| crystal | symmetry | system | functional | remark | result | expt. |
|---|---|---|---|---|---|---|
| cubic PtCdPb | F-43m | (110)-oriented surface, slab thickness = 9.2 Å | PBEsol | - | work function 4.27 eV | - |
| WMoS2Te2 | P3m1 | Sc substituting for W, 1 in 4 | optB88-vdW | doubtful: it includes the strain energy of another functional's geometry | ΔE_sub -1.52 eV | - |
| GeSi3 | P-6m2 | In substituting for Si (next to 1 Ge and 3 Si), 1 in 24 | LDA | doubtful: it includes the strain energy of another functional's geometry | ΔE_sub 1.11 eV | - |
| phenacite-type Ge₃N₄ | - | (0001)-oriented surface, slab thickness = 4.7 Å | PBE0@PBE | - | calculated lowest direct band-gap energy E_dir 2.109 eV | - |
| orthorhombic RuNiGe₂ | Pmn2₁ | - | PBEsol | doubtful | G_H 93.81 GPa; E_VRH 240.7 GPa; ν_VRH 0.283; polycrystalline P-wave velocity 5.827 km/s; speed of sound (shear waves, polycrystal) 3.206 km/s; Debye temperature derived from elastic moduli 442.8 K | - |
| monoclinic Al₄GeO₈ | C2/m | - | MACE-MPA-0+D3(BJ) (machine-learned potential) | - | lowest zone-centre optic mode frequency (negative when imaginary) 158.8 cm-1 | - |
| beta-NaS | - | (11-20)-oriented surface, slab thickness = 9.0 Å | LDA | - | calculated lowest direct band-gap energy E_dir 1.292 eV | - |
| chalcopyrite AgInSe₂ | - | (110)-oriented surface, slab thickness = 10.9 Å | LAK | - | E_vac − E_CBM 4.51 eV | - |
| rhombohedral ordered Mg₀.₇₅Zn₀.₂₅O | R-3m | (11-20)-oriented surface, slab thickness = 4.5 Å | PBEsol | - | E_vac − E_CBM 3.65 eV | - |
| ZrSe₂ | - | sheet | HSE06 | - | E_vac − E_CBM 4.95 eV | - |
| C | Fmmm | neutral C vacancy, 24-atom cell | LDA | doubtful: the moment doesn't fit the electron count, so bands are partly filled on this k-mesh | total magnetization of the cell 0.524 Bohr magnetons; highest spin magnetic moment among all atomic sites 0.099 Bohr magnetons | - |
| orthorhombic TiRuO₄ | Cmmm | (010)-oriented surface, slab thickness = 10.0 Å | r2SCAN | - | DOS within ~0.2 eV of E_F 0.260 states/eV per atom; spin polarization P close to the Fermi level -90.02 %; highest spin magnetic moment among all atomic sites 1.176 Bohr magnetons | - |
| MoSi2-type Au2Al | I4/mmm | (001) surface, 8.7 Å film | PW91 | - | DOS within ~0.2 eV of E_F 0.305 states/eV per atom | - |
| trigonal HfSnPtSe₆ | P3m1 | - | HSE06 | - | calculated largest spacing between adjacent energy levels near the Fermi level 0.599 eV; calculated energy of the lowest unoccupied state relative to the highest occupied state 0.599 eV | - |
| trigonal InGaNAs | P3m1 | - | revPBE+D3(BJ) | doubtful: it includes the strain energy of another functional's geometry | ΔH_f 0.24 eV per atom | - |
| orthorhombic Ba₅Sn₃ | Fmmm | indium at the tin position (In_Sn) (8-fold site), 1 out of 12 | PBEsol | - | DOS within ~0.4 eV of E_F 0.717 states/eV per atom | - |
| B27 TiSi | - | (100)-oriented surface, slab thickness = 13.1 Å | PBE | - | avg. NN distance r_NN 2.468 Å; film thickness measured between the outermost atomic centers 11.41 Å; shortest interatomic distance 2.381 Å | - |
| hexagonal In₂MnFeO₆ | P-6m2 | tin at the indium position (Sn_In), 1 out of 6 | PBE | not the ground state; doubtful | DOS within ~0.4 eV of E_F 0.241 states/eV per atom; spin polarization P close to the Fermi level -50.85 % | - |
| rhombohedral ordered Mg₀.₅Zn₀.₅O | R-3m | (10-10)-oriented surface, slab thickness = 4.3 Å | PBE+D3(BJ) | - | E_surf 2.61 J m-2 | - |
| rhombohedral InGaAsBi | R3m | (11-20)-oriented surface, slab thickness = 13.2 Å | r2SCAN+D4 | doubtful: it includes the strain energy of another functional's geometry | E_surf 0.55 J m-2 | - |
| monoclinic ordered Ta₀.₅Nb₁.₅CN | Pm | - | PBEsol | - | unit cell dimension a 5.160 Å; cell length b 2.979 Å; lattice constant c 5.697 Å; lattice parameter β (conventional cell) 90.08 ° | - |
| tetragonal InBi | P4/nmm | - | PBE | doubtful | DOS within ~0.2 eV of E_F 0.292 states/eV per atom | - |
| cubic Cd₃PbSe₄ | Pm-3m | - | SCAN | doubtful: it includes the strain energy of another functional's geometry | PbSe–CdSe mixing energy (Fm-3m endmembers as reference) 40.77 meV/atom | - |
| zinc-blende ZnSe | F-43m | (110)-oriented surface, slab thickness = 12.0 Å | LDA | - | E_vac − E_CBM 4.32 eV | electron affinity 4.12 eV ((110) face, photoemission ionisation energy minus band gap) |
| rutile NiF₂ | - | chromium at the nickel position (Cr_Ni), 1 out of 8 | PBEsol | not the ground state; doubtful | total magnetization of the cell 16 Bohr magnetons; highest spin magnetic moment among all atomic sites 2.862 Bohr magnetons | - |
| trigonal Sc₂AlN₃ | P-3m1 | carbon at the nitrogen position (C_N) (next to 3 Al and 3 Sc), 1 out of 12 | PBEsol | doubtful | total magnetization of the cell 0.206 Bohr magnetons; highest spin magnetic moment among all atomic sites 0.048 Bohr magnetons | - |
| tetragonal Zr₂CN | P4/mmm | (110)-oriented surface, slab thickness = 4.7 Å | RPBE | - | DOS within ~0.2 eV of E_F 0.314 states/eV per atom | - |
| 2H-Au | - | (0001)-oriented surface, slab thickness = 9.6 Å | PBE | doubtful: the k-mesh, or the interpolation on it, may be too coarse | E_surf 0.71 J m-2 | Au (Fm-3m): mean surface energy 1.39 J/m² (at the melting point) |
| hexagonal ScAl₂N₃ | P6₃mc | neutral nitrogen vacancy (V_N) (next to 4 Al), supercell of 48 atoms | r2SCAN | - | mean radial displacement of the defect's first coordination shell (positive outward) 0.007 Å; maximum change in position of a host atom 0.064 Å | - |
| GaAl3O6 | R-3 | (11-20) surface, 9.7 Å film | PBEsol | - | E_vac − E_CBM 4.30 eV | - |
| trigonal SiC | P3m1 | neutral carbon vacancy (V_C) (site 2 of 3), supercell size: 24 atoms, chemical potential limit: C-rich | MACE-MPA-0+D3(BJ) (machine-learned potential) | - | E_form 2.38 eV | - |
| rhombohedral FeMg₃S₈ | R-3 | nitrogen at the sulfur position (N_S) (next to 1 S), x_N = 6.25% | PBEsol | - | calculated energy of the lowest unoccupied state relative to the highest occupied state 0.000 eV | - |